Simulation summary

We ran GGA-PBE on triclinic PbV₂P₄O₁₄ [P1̄] (in the CdV₂P₄O₁₄ lattice) and found that its average nearest-neighbor distance is 1.618 Å and its mean distance d_avg of the 6 nearest atoms from the Pb site is 2.650 Å. We ran DFT-LDA on monoclinic Hf₃MoTi₂N₆ [C2/m] (remark: doubtful: it includes the strain energy of another functional's geometry) and found that its E_f is -1.85 eV per atom. We ran MACE-MPA-0 (machine-learned potential) on Nd2Li3Ag [R-3m] and found that its cell volume per atom is 23.7 Å³/atom. We ran r²SCAN on B2 FeCo [Pm3̄m] and found that its cell volume per atom is 11.4 Å³/atom. Measurements on it find a volume of 11.66 Å³/atom (diffraction). We ran GGA-PBEsol on rhombohedral CaV₄O₈ [R3̄m] and found that its maximum local spin moment is 0.963 μB. We ran PET-OMat-S (machine-learned potential) on FeCoB2 [P21/m] (remark: without LO-TO splitting) and found that its highest Γ-point phonon frequency is 728 cm⁻¹. We ran PET-OMat-S (machine-learned potential) on trigonal Cd₂Hg₂S₃Se [P3m1] (+2% biaxial strain parallel to (101̄0), zero out-of-plane strain) and found that its energy relative to the unstrained structure is 7.172 meV atom⁻¹ and its ⟨σ∥⟩ (tension positive) is 1.992 GPa. We ran rev-vdW-DF2 on GeBiSbSe4 [R3m] and found that its cell volume per atom is 26.5 Å³/atom. When SnSi5C6 [P3m1] (at 5 GPa) is calculated with GGA-PBEsol, the unit-cell parameter a is 3.134 Å, the c-axis length is 15.47 Å, the density ρ is 4.181 g cm⁻³, the average nearest-neighbor distance is 1.885 Å, the shortest C–X distance (X in the first shell) is 1.829 Å and the longest C bond length in the first coordination shell is 2.034 Å. When trigonal LaYS₃ [P3m1] (+1% strain applied along the [112̄0] axis) is calculated with GGA-PBE, the energy relative to the unstrained structure is 0.081 meV atom⁻¹ and the tension-positive uniaxial stress is 0.122 GPa. When orthorhombic RuCuAl₂ [Cmmm] (ε_biax = -1% in the (100) plane) is calculated with optB88-vdW, the density of electronic states g(E) within roughly 0.4 eV on either side of the Fermi level is 0.297 states/eV per atom. When monoclinic InGaSe₂Te [Cm] is calculated with r²SCAN (remark: doubtful: it includes the strain energy of another functional's geometry), the E_f is -0.45 eV per atom. When trigonal Mg₃SSeTe [P3m1] is calculated with DFT-LDA, the E_f is -1.17 eV per atom. We ran PET-OMat-S (machine-learned potential) on orthorhombic Sc₃GaN₄ [Cmmm] and found that its cell volume per atom is 11.2 Å³/atom. When triclinic RuAs₄ [P1̄] is calculated with GGA-PBEsol, the effective mass of electrons is 0.39 mₑ. When trigonal TaMoS₂Te₂ [P3m1] is calculated with rev-vdW-DF2, the density of electronic states g(E) within roughly 0.2 eV on either side of the Fermi level is 0.591 states/eV per atom.